Computed values

Crystal	Space group	System	Theory	Result	experiment
V$_{2}$Y$_{3}$N$_{6}$	I4/mmm	-	PBEsol	ΔH$_{f}$ -1.5 eV atom⁻¹	-
Pd$_{3}$Na$_{7}$As$_{2}$	P$\bar{3}$m1	-	r2SCAN, from the optical spectrum	intraband plasma frequency 3.09 eV	-
Ti$_{2}$CH	R$\bar{3}$m	-	PBE	net spin moment 0.0 μ_B/atom	-
Sn$_{3}$Mg$_{5}$	P4/nmm	-	r²SCAN	mean atomic volume 25 A^3/atom	-
TlPd$_{2}$	P6$_{3}$/mmc	-	r2SCAN, from the Fermi surface	average plasma frequency 5.26 eV	-
Al$_{2}$Pd$_{2}$Sr	I4/mmm	-	PBEsol	mean atomic volume 20 A^3/atom	-
BeBF$_{5}$	Cc	-	r2SCAN+rVV10	mean atomic volume 11 A^3/atom	-
Au$_{2}$P$_{3}$	C2/m	-	r²SCAN	ΔH$_{f}$ -0.2 eV atom⁻¹	formation enthalpy = -96 kJ/mol
PbSb	Pm$\bar{3}$m	-	r²SCAN	density 9.27 g/cc; energy relative to the most stable decomposition products 198 meV/atom; E$_{coh}$ per atom 2.53 eV atom⁻¹; density of states at the Fermi level 0.59 per eV per atom	-
BaNi2Zn3Al6	P6/mmm	-	PBEsol	density 4.90 g/cc; density of states at the Fermi level 0.27 per eV per atom	-
spinel Al$_{2}$ZnSe$_{4}$	-	-	r²SCAN	density 4.87 g/cc; energy relative to the most stable decomposition products 42 meV/atom; E$_{coh}$ per atom 3.63 eV atom⁻¹	density = 4.84 g/cm³ (spinel, metastable high-pressure phase, X-ray density)
PbLuCuS3	Cmcm	-	DD-r2SCANH with spin-orbit coupling	excess of the smallest direct bandgap over the fundamental bandgap at the DD-r2SCANH level 0.41 eV	-
Mo$_{2}$TbNaO$_{8}$	I$\bar{4}$	-	r²SCAN	modulus of rigidity (G) 40.6 GPa; tensile modulus 105 GPa	-
Nb$_{2}$ZrO$_{6}$F$_{2}$	Cmm2	-	r²SCAN	computed band gap 2.8 eV	-
GaMn$_{3}$B	Pm$\bar{3}$m	-	r2SCAN, from the Fermi surface	average plasma frequency 4.64 eV	-
Li3N	P6/mmm	-	r²SCAN	mean atomic volume 11 A^3/atom	volume = 11.36 Å³/atom (diffraction)
orthorhombic NiTiSi	-	-	r²SCAN	mean atomic volume 13 A^3/atom	volume = 13.19 Å³/atom (diffraction)
Hf3AsSe3	P63/m	-	PBEsol	ω$_{p}$,min over all directions 1.76 eV; max. eigenvalue of the ω$_{p}$ tensor 2.61 eV; rms Fermi velocity 2.79 10⁵ m/s; resistivity scaling figure of merit ρ$_{0}$ × λ 34.7 10⁻¹⁶ Ω m²; best-axis resistivity scaling figure of merit ρ$_{0}$ × λ 20.2 10⁻¹⁶ Ω m²; ρ$_{0λ}$ along the worst transport axis 54.4 10⁻¹⁶ Ω m²	-
KGeSb	P63mc	-	r2SCAN+rVV10	ΔH$_{f}$ -0.3 eV atom⁻¹	-
CaCl2-type CaBr$_{2}$	-	temperature: 300	Boltzmann equation in r2SCAN+rVV10	isotropic average of the lattice thermal conductivity tensor at 300 K (Boltzmann transport, r2SCAN meta-GGA) 1.58 W/m-K	-
Pb$_{4}$Rb$_{2}$O$_{7}$	P$\bar{1}$	-	r²SCAN	net spin moment 0.0 μ_B/atom	-
NbSBr$_{3}$	P6$_{3}$/m	-	r2SCAN+D4	computed band gap 1.3 eV	-
Rh$_{4}$SrNaB$_{4}$	F222	-	r²SCAN	density 6.46 g/cc; energy relative to the most stable decomposition products -2 meV/atom; E$_{coh}$ per atom 5.43 eV atom⁻¹; density of states at the Fermi level 0.21 per eV per atom	-
Hg3AsS4Cl	P31c	-	r2SCAN+rVV10	mean atomic volume 24 A^3/atom	-